Calculations on cubic aluminum phosphide with r²SCAN (remark: without LO-TO splitting) yield a maximum zone-center phonon frequency (no LO-TO splitting) of 439 cm^-1. Experimentally, AlP (F-43m) has a zone-centre TO phonon of 13.2 THz. Calculations on ordered Zr₀.₅Ti₀.₅GeSi (space group #22) with PET-OMat-S (machine-learned potential) (remark: without LO-TO splitting) yield a maximum zone-center phonon frequency (no LO-TO splitting) of 306 cm^-1. With GGA-PBE, we obtain for zinc blende cadmium sulphide (space group #216) (biaxially strained by -1.5% in the (111) plane) (remark: without LO-TO splitting) a maximum zone-center phonon frequency (no LO-TO splitting) of 224 cm^-1. When CdS (F-43m) is measured, the highest zone-centre phonon is 246 cm⁻¹ (film, 4.1 nm, 100 K, in situ resonant Raman). With GGA-PBEsol, we obtain for a sheet of H₂FeO₂ (isotropic in-plane strain of -0.5%) (remark: without LO-TO splitting) a maximum zone-center phonon frequency (no LO-TO splitting) of 3658 cm^-1. Calculations on AlCu (space group #166) ([0001] axis strained uniaxially by +2.4%) with GGA-PBEsol (remark: without LO-TO splitting) yield a maximum zone-center phonon frequency (no LO-TO splitting) of 286 cm^-1. With AM05, we obtain for TiSiO₄ (titanium orthosilicate) (space group #216) (remark: without LO-TO splitting) a maximum zone-center phonon frequency (no LO-TO splitting) of 1062 cm^-1. Calculations on Zr₂N₂O (space group #11) (biaxially strained by +3% in the (001) plane) with GGA-PBE (remark: without LO-TO splitting) yield a maximum zone-center phonon frequency (no LO-TO splitting) of 646 cm^-1. Calculations on ScTiN₂ (space group #123) (at 5 GPa) with r²SCAN (remark: without LO-TO splitting) yield a maximum zone-center phonon frequency (no LO-TO splitting) of 619 cm^-1. Calculations on Ta2O5 (space group Cmmm) (-1.5% uniaxial strain along [100]) with PET-OMAD-S (machine-learned potential) (remark: without LO-TO splitting) yield a maximum zone-center phonon frequency (no LO-TO splitting) of 838 cm^-1. Calculations on ScGaN2 (space group P3m1) with PET-MAD-S 1.6 (machine-learned potential) (remark: without LO-TO splitting) yield a maximum zone-center phonon frequency (no LO-TO splitting) of 644 cm^-1. With GGA-PBE, we obtain for PtNiSi (space group #216) (remark: without LO-TO splitting) a maximum zone-center phonon frequency (no LO-TO splitting) of 265 cm^-1. Calculations on GaNbC₂ (space group #186) with MACE-MPA-0+D3(BJ) (machine-learned potential) (remark: without LO-TO splitting) yield a maximum zone-center phonon frequency (no LO-TO splitting) of 486 cm^-1. With DFT-LDA, we obtain for RuNi (space group #123) ([100] axis strained uniaxially by -1.5%) (remark: without LO-TO splitting) a maximum zone-center phonon frequency (no LO-TO splitting) of 249 cm^-1. Calculations on CSi₃ (space group #156) (ε = +1% along [0001], all other strain components zero) with PET-OMAD-S (machine-learned potential) (remark: without LO-TO splitting) yield a maximum zone-center phonon frequency (no LO-TO splitting) of 680 cm^-1. With DFT-LDA, we obtain for CdI2-type MgI2 (space group P-3m1) (+1.6% biaxial strain in the (0001) plane) (remark: without LO-TO splitting) a maximum zone-center phonon frequency (no LO-TO splitting) of 259 cm^-1. Calculations on Li₅PH₂ (space group #123) with PBE+D3(BJ) (remark: without LO-TO splitting) yield a maximum zone-center phonon frequency (no LO-TO splitting) of 923 cm^-1.